First-principles data

We ran PBEsol on RuO2 (P4_2/mnm, no. 136) and found that its electron-phonon resistivity at 300 K is 40.8 μΩ cm. Measurements on RuO2 (P42/mnm) find a resistivity of 35 μΩ cm (rutile, single crystal, 295 K).

When YLiSb2 (P4/nmm, no. 129) is calculated with PBEsol, the electron-phonon resistivity at 300 K is 25.3 μΩ cm.

When LaNi2P2 (I4/mmm) is calculated with PBEsol, the electron-phonon resistivity at 300 K is 23.7 μΩ cm. Experiment gives it a resistivity of 152 μΩ cm (polycrystal, 300 K, four-probe ac).

When Pt2Y (Fd-3m, no. 227) is calculated with PBEsol, the electron-phonon resistivity at 300 K is 53.7 μΩ cm.